crystal, space group, system, theory, remark, result, measured
Ti₂ZrCN₂, "P3m1, No. 156", -2% strain applied along the [11̄00] axis, PBEsol, -, electronic density of states near the Fermi level (within about 0.2 eV) 0.364 states/eV per atom; strain energy per atom 5.925 meV/atom; σ_uniaxial (tensile > 0) -8.825 GPa, -
C₃Si₃N₈, "Pm, No. 6", -, PET-OMat-S (machine-learned potential), -, ΔEf -0.03 eV/atom, -
ordered HfSe₀.₅Te₁.₅, "P3m1, No. 156", lattice fixed to that of W₂SeTe₃, optB88-vdW, -, calculated E_gap 0.00 eV, -
NbP, Fm-3m, -, PBE, -, ρ 6.318 g/cm3; average nearest-neighbor distance ⟨dNN⟩ 2.534 angstrom; cell length a 5.069 angstrom; smallest separation between any niobium atom and another atom 2.534 angstrom, NbP (α): density = 6.4 g/cm³ (X-ray)
ordered KTa₀.₅Nb₀.₅O₃, "Fm3̄m, No. 225", -, GW (G0W0@PBE), -, calculated smallest direct gap 2.740 eV, -
Ta₄Co₇Ge₆, "Im3̄m, No. 229", -, PBE, -, net magnetization 0.27 μ_B/atom, -
Nb3Ag, Pm-3m, -, r2SCAN, -, electronic density of states near the Fermi level (within about 0.2 eV) 1.277 states/eV per atom; average Fermi velocity 3.806 10⁵ m/s, -
Mo₂S₃, "P2₁/m, No. 11", +1.2% equibiaxial strain in (100), PET-OMat-S (machine-learned potential), -, strain energy per atom 2.424 meV/atom; direction-averaged in-plane stress σip (positive for tension) 1.875 GPa, -
Pd₂RuCoGe₂, "P6̄m2, No. 187", -, SevenNet-l3i5 (machine-learned potential), -, wavenumber of the lowest-lying optical phonon at the Brillouin zone centre (negative if imaginary) 77.58 cm^-1, -
InFe₃O₆, "R3, No. 146", -, PBEsol, doubtful, average electron effective mass 3.81 mₑ, -
NaAsSe₂, "R3̄m, No. 166", -, PBEsol, -, elastic stiffness coefficient c33 66.22 GPa; elastic stiffness coefficient c44 25.47 GPa; νH 0.245; isotropic aggregate VP 4.169 km s⁻¹; polycrystalline shear wave velocity 2.422 km s⁻¹; Debye characteristic temperature from elastic data 282.9 K, -
Sc₃YIn₂N₆, "C2/m, No. 12", -, PET-OMAD-S (machine-learned potential), -, ΔEf -1.24 eV/atom, -
CaNi2Si2, I4/mmm, at 6 GPa, r2SCAN, -, calculated E_gap 0.00 eV, -
RuRhAl2, P4/mmm, at 12 GPa, PET-OMat-S (machine-learned potential), -, volume per atom 12.8 Å^3/atom, -
CoNi₂Si₆, "I4/mmm, No. 139", +2% strain applied along the [100] axis, r2SCAN, -, electronic density of states near the Fermi level (within about 0.2 eV) 0.158 states/eV per atom, -
PtAg₂, "Fm3̄m, No. 225", -, r2SCAN, "doubtful: differences from other cells or methods may come from unequal k-meshes, smearings or other settings", Hill shear modulus 5.42 GPa; aggregate Young's modulus Y (VRH) 15.99 GPa; elastic stiffness coefficient c11 111.3 GPa; elastic stiffness coefficient c12 102.7 GPa; elastic stiffness coefficient c44 6.34 GPa, -
HfSnS₄, "Cmmm, No. 65", -, PBE, -, maximum distance from Hf to its first-shell neighbors 2.584 angstrom, -
K₅NaSe₃, "P6̄2m, No. 189", at 6 GPa, PBE, -, volume per atom 27.9 Å^3/atom, -
YScAlN3, C2/m, at 6 GPa, PBE, -, average electron effective mass 0.29 mₑ, -
Hf₈N₅, "P4̄m2, No. 115", +2.4% strain applied along the [001] axis, PET-OMat-S (machine-learned potential), -, strain energy per atom 6.091 meV/atom; σ_uniaxial (tensile > 0) 5.573 GPa, -
Al₂SiO₅, "C2/c, No. 15", -, MACE-MPA-0 (machine-learned potential), -, energy relative to the P1̄ phase 85.10 meV/atom, -
Zr₂WGe₆, "C222, No. 21", sheared by +3% between the [100] and [010] axes, PBEsol, -, average nearest-neighbor distance ⟨dNN⟩ 2.667 angstrom; shortest Ge–neighbor distance in the first coordination shell 2.647 angstrom; maximum distance from Ge to its first-shell neighbors 2.971 angstrom, -
SrAgSF, "P4/nmm, No. 129", -, PBEsol, -, cell length a 4.040 angstrom; c-axis length 8.914 angstrom; ρ 5.629 g/cm3; average nearest-neighbor distance ⟨dNN⟩ 2.554 angstrom; shortest F–neighbor distance in the first coordination shell 2.464 angstrom; maximum distance from F to its first-shell neighbors 2.464 angstrom, a = 4.059 Å
Al₇N₂P₃As₂, "Imm2, No. 44", +1% strain applied along the [001] axis, PBEsol, -, strain energy per atom 0.368 meV/atom; σ_uniaxial (tensile > 0) 0.705 GPa, -